First-principles data

| formula | space group | system | functional | remark | result | experiment |
|---|---|---|---|---|---|---|
| tetragonal MgMoAu₂ | P4/mmm, No. 123 | - | DFT (LDA) | - | density of electronic states g(E) within roughly 0.2 eV on either side of the Fermi level 0.492 states/eV per atom; average electron speed at the Fermi level 5.671 10⁵ m/s | - |
| trigonal Al₆P₄AsSb | P3m1, No. 156 | - | DFT-r2SCAN | - | frequency of the lowest Γ-point optical mode (negative values denote imaginary frequencies) 46.87 1/cm; orientation-averaged phonon thermal conductivity at 300 K 32.72 W/(m K); κ_lat ⊥ c at 300 K 43.20 W/(m K); mean κ_lat of the monoisotopic crystal at T = 300 K 32.87 W/(m K) | - |
| cubic Sc₄PSe₃ | Pm3̄m, No. 221 | (111) biaxial strain, ε = +1% | TM | - | mean atomic volume 19.8 Å3/atom | - |
| PtIrSi | P4/nmm | - | DFT-PBEsol | - | mean atomic volume 14.7 Å3/atom | - |
| antiperovskite Co₃InN | - | - | DFT-PBEsol | - | mean atomic volume 10.9 Å3/atom | - |
| tetragonal YScCd | I4mm, No. 107 | - | DFT-HSE06 | - | calculated band-gap energy 0.00 eV | - |
| monoclinic Y₂ZrC₂N | C2/m, No. 12 | - | DFT-HSE06 | - | enthalpy of formation -0.82 eV per atom | - |
| orthorhombic Rb₂K₂Sr₃CaAs₄ | Fmm2, No. 42 | - | MACE-MPA-0+D3(BJ) (machine-learned potential) | - | frequency of the lowest Γ-point optical mode (negative values denote imaginary frequencies) 42.47 1/cm | - |
| trigonal Zr₄In₂BO | P3̄m1, No. 164 | - | DFT-r2SCAN | - | mean atomic volume 18.7 Å3/atom | - |
| trigonal TaWN | P31m, No. 157 | - | DFT-r2SCAN | - | calculated band-gap energy 0.00 eV | - |
| orthorhombic ZnSc₂In | Cmcm, No. 63 | - | WC | - | calculated band-gap energy 0.00 eV | - |
| monoclinic CuGaTeS | Cc, No. 9 | - | PET-MAD-S 1.6 (machine-learned potential) | - | transverse acoustic velocity v_T in polycrystalline form 2.344 km s⁻¹; Debye temperature from elastic wave velocities 275.4 K | - |
| Sc3AsS2 | P-3m1 | - | DFT-PBEsol | without LO-TO splitting | ω_max(Γ) 318 1/cm | - |
| gamma-Si₃N₄ | - | (111) biaxial strain, ε = +1% | non-SCC DFTB (tight binding) | without LO-TO splitting | ω_max(Γ) 780 1/cm | unstrained Si3N4 (P63/m): highest zone-centre phonon = 1047 cm⁻¹ (Raman) |
| trigonal TaV₃Si₂C₂ | P3m1, No. 156 | at the lattice parameters of TaV₃Ga₂C₂ | HISS | - | calculated band-gap energy 0.00 eV | - |
| rhombohedral KAlSbH | R3m, No. 160 | - | WC | - | bulk modulus K 27 GPa | - |
| hexagonal NbAu₂ | P6/mmm, No. 191 | - | MACE-MPA-0 (machine-learned potential) | - | mean atomic volume 17.5 Å3/atom | volume = 16.89 Å³/atom (diffraction) |
| rhombohedral SrCa₃Ag₆Ge₂ | R3m, No. 160 | - | PET-MAD-S 1.6 (machine-learned potential) | - | frequency of the lowest Γ-point optical mode (negative values denote imaginary frequencies) 47.95 1/cm | - |
| alpha-Mg₂C₃ | - | (001) biaxial strain, ε = -3.6% | BEEF-vdW | - | calculated band-gap energy 2.15 eV | - |
| Nb₂GaC MAX phase | - | (0001) biaxial strain, ε = +1.5% | DFT-HSE06 | - | density of electronic states g(E) within roughly 0.2 eV on either side of the Fermi level 0.351 states/eV per atom; total energy per atom referenced to zero strain 4.745 meV/atom; mean biaxial stress (tension positive) 3.398 GPa | - |
| orthorhombic Hf₂CrN₃ | Immm, No. 71 | (001) biaxial strain, ε = +0.75% | MACE-MPA-0 (machine-learned potential) | - | total energy per atom referenced to zero strain 1.401 meV/atom; mean biaxial stress (tension positive) 2.767 GPa | - |
| tetragonal ordered MgSe₀.₄Te₀.₆ | I4̄m2, No. 119 | at the lattice parameters of Mg₅S₂Te₃ | HISS | - | calculated band-gap energy 3.75 eV | - |
| rhombohedral ZnTlAsSe | R3m, No. 160 | - | DFT-PBEsol | - | mean atomic volume 26.5 Å3/atom | - |
| rhombohedral In₄GaAs₄Sb | R3m, No. 160 | at the lattice parameters of In₄GaP₄Sb | DFT-r2SCAN | - | frequency of the lowest Γ-point optical mode (negative values denote imaginary frequencies) 22.71 1/cm | - |